Computed values

crystal	space group	system	theory	volume [Å³/atom]	experimental value
Hf2CSi	#59	-	PBE	15.8	-
FeNiBAs	Pm	at 6 GPa	PBEsol	10.6	-
PbSiCSn	P3m1	at 2 GPa	LDA	18.6	-
cubic CsGeI3	-	-	LDA	37.9	CsGeI3 (R3m): volume = 42.79 Å³/atom (293 K, diffraction)